Simulation summary

Sb3Se2 [R-3m]; HSE06; lowest optical phonon frequency at Γ (imaginary shown as negative): 33.09 cm^-1
ordered Mg0.75Cd1.25C [P-43m]; PBEsol; average volume per atom: 14.9 Å³ per atom
Ag2ZnIn [Fmmm]; PBEsol+D3; density of states within about 0.4 eV of the Fermi energy: 0.294 states/eV per atom
SiBiTe3 [P-31m]; r2SCAN+D3(BJ) (remark: without LO-TO splitting); highest phonon wavenumber at q = 0 (without LO–TO splitting): 497 cm^-1
Cu2GaPSe4 [I-42m], at the lattice parameters of Cu2GaAsSe4; r2SCAN; density of states within about 0.2 eV of the Fermi energy: 0.185 states/eV per atom
Ti2PdAu [Fm-3m]; HSE06; density of states within about 0.2 eV of the Fermi energy: 1.149 states/eV per atom; mean Fermi velocity ⟨vF⟩: 3.387 10⁵ m/s
TaMnCoAl [F-43m], at 1.5 GPa; evGW0@r2SCAN; calculated lowest direct bandgap: 0.393 eV
ordered YW0.5Mo0.5 [P4mm]; r2SCAN-L (remark: doubtful: it includes the strain energy of another functional's geometry); ΔEf: 0.21 eV per atom
HfNbCu2Si4 [P4mm]; HSE06; average volume per atom: 14.5 Å³ per atom
RbAlIn2I6 [R3]; r2SCAN; calculated energy band gap: 2.21 eV
PbHg4SeTe4 [R3m]; LDA; calculated energy band gap: 0.00 eV
In2Ga2Sb3As [P3m1], +3% biaxial strain in the (0001) plane; r2SCAN+rVV10; density of states within about 0.2 eV of the Fermi energy: 0.068 states/eV per atom
ordered V3Mo0.5W1.5 [Amm2]; PET-MAD-S 1.6 (machine-learned potential) (remark: without LO-TO splitting); highest phonon wavenumber at q = 0 (without LO–TO splitting): 273 cm^-1
CaPtP [P-6m2]; MS2; calculated energy band gap: 0.00 eV
Ta6RuCo [Pm-3]; optB86b-vdW; average volume per atom: 16.5 Å³ per atom
rock-salt sodium hydride; PBEsol; average volume per atom: 13.8 Å³ per atom; vs lab value: volume 14.53 Å³/atom (diffraction)
FrGaO2 [I-42d], -2.4% biaxial strain in the (001) plane; PBEsol (remark: without LO-TO splitting); highest phonon wavenumber at q = 0 (without LO–TO splitting): 801 cm^-1
Ni3InSn2 [P6/mmm], (0001) in-plane biaxial strain of +3%; PET-OMat-S (machine-learned potential); lowest optical phonon frequency at Γ (imaginary shown as negative): 71.91 cm^-1
Cs5CuSb2 [R-3m]; r2SCAN; average high-frequency dielectric constant: 6.254; long-wavelength refractive index n∞ averaged over polarisation directions: 2.501
GeSbSe3 [R-3]; r2SCAN+D3(BJ); ΔEf: -0.28 eV per atom
AgInC4N4 [P-43m]; vdW-DF3-opt2; ΔEf: 0.53 eV per atom
hexagonal cadmium selenide, under biaxial strain of +1% in the (10-10) plane, other dimensions fixed; BEEF-vdW; strain energy: 1.211 meV atom⁻¹; mean biaxial stress (tension positive): 0.891 GPa
ordered Mg0.5Zn0.5O [R3m], (0001) in-plane biaxial strain of +2%; GLLB-SC; conduction-band effective mass: 0.32 m₀
NbZn2 [I4/mmm]; HSE06; lowest optical phonon frequency at Γ (imaginary shown as negative): 153.8 cm^-1